Computed values

B2 CsI by PBE -> static dielectric constant 9.3 [expt.: static permittivity 6.31]
tetragonal GaInN2 [No. 115], +3.6% [110]/[001] shear strain by PBE (remark: without LO-TO splitting) -> highest zone-center phonon 590 cm-1
orthorhombic MgO2Zn [No. 26], +1.5% [001]/[100] shear strain by HSE06@PBE -> calculated smallest direct gap 3.860 eV [expt.: MgO2Zn (alloy, P63mc): band gap 4.5 eV (film)]
tetragonal F6MgSi [No. 123] by HSE06@PBE -> calculated band gap 3.83 eV
RhCo [P-6m2] by MACE-MPA-0 (machine-learned potential) -> lowest optical phonon at the zone centre (negative if imaginary) 157.1 cm⁻¹
tetragonal Hf2NbO8Ti [No. 111] by PBEsol (remark: doubtful: the run may have ended in a false, metastable or unconverged electronic or spin state) -> calculated band gap 0.00 eV
monoclinic Hf2N6NbTi3 [No. 12] by PET-MAD-S 1.6 (machine-learned potential) -> volume 10.5 Å³/atom
monoclinic IrLi2S3 [No. 12] by PBE (remark: doubtful: it relaxed to a cell whose proportions differ from the given one's by over 8%) -> volume 22.3 Å³/atom
rhombohedral CuGaO2 [No. 166], same cell size and shape as CuInO2 by r²SCAN -> elastic constant C11 48.77 GPa, elastic constant C12 56.37 GPa, elastic constant C13 26.64 GPa, elastic constant C33 257.6 GPa, elastic constant C44 37.56 GPa
Na2Be2O3 [P21/c] by PBEsol -> shortest distance from Na to its first shell of neighbours 2.194 Å, longest distance from Na to its first shell of neighbours 2.311 Å
rhombohedral GaInSSe [No. 160], +1.5% [11-20] uniaxial strain by LDA -> hole mass (harmonic mean over directions) 0.196 m_e
hexagonal AlB3Sb4 [No. 187] by LDA -> density of states within about 0.2 eV of the Fermi level 0.291 states/eV per atom
Sn5Ge3O8 [Cm], at 0.5 GPa by rev-vdW-DF2 -> lattice constant a 4.939 Å, lattice constant b 4.607 Å, lattice constant c 23.25 Å, density 5.898 g/cm³, mean distance to the nearest neighbour 2.068 Å, shortest distance from O to its first shell of neighbours 1.935 Å
Cr2PtBC [Cmcm] by PBE -> magnetic moment 0.07 μB/atom
hexagonal CdS by PBEsol+U -> volume 24.9 Å³/atom [expt.: volume 25.12 Å³/atom (diffraction)]
cubic BaO6SrTi2 [No. 225], -3% [001] uniaxial strain by rigid-ion Morse (force field) -> volume 12.4 Å³/atom
orthorhombic Al3Ni2Pt [No. 42], -2.4% [100] uniaxial strain by r²SCAN -> density of states within about 0.2 eV of the Fermi level 0.389 states/eV per atom, energy relative to the unstrained cell 5.960 meV/atom, uniaxial stress, positive in tension -5.895 GPa
Bi2GeSe2Te2, 2D sheet by HSE06@PBE (remark: doubtful) -> electron affinity 3.99 eV
Sc2V2GeSi [P4mm] by PBE -> density 4.776 g/cm³, mean distance to the nearest neighbour 2.633 Å, lattice constant a 3.758 Å, lattice constant c 7.201 Å, mean distance from the Sc site to its first shell of neighbours 3.001 Å
SrCr2As2 [I4/mmm] by PBEsol -> volume 19.9 Å³/atom
triclinic F12MnSb2 [No. 2] by r2SCAN+rVV10 -> volume 13.1 Å³/atom [expt.: volume 14.37 Å³/atom (diffraction)]
hexagonal BiO3Sc [No. 194], 9 GPa by PBE -> volume 14.6 Å³/atom [expt.: BiO3Sc (C2) at ambient pressure: volume 13.73 Å³/atom (diffraction)]
VN [Fm-3m], on the lattice of NbN by RPBE -> density of states within about 0.2 eV of the Fermi level 1.261 states/eV per atom, mean Fermi velocity 2.497 10⁵ m/s, spin polarisation near the Fermi level 65.11 %, largest spin moment on one atom 1.330 μB
hexagonal MoN [No. 194] by PBEsol -> formation energy -0.60 eV/atom [expt.: MoN (phase not stated): formation enthalpy -70 kJ/mol]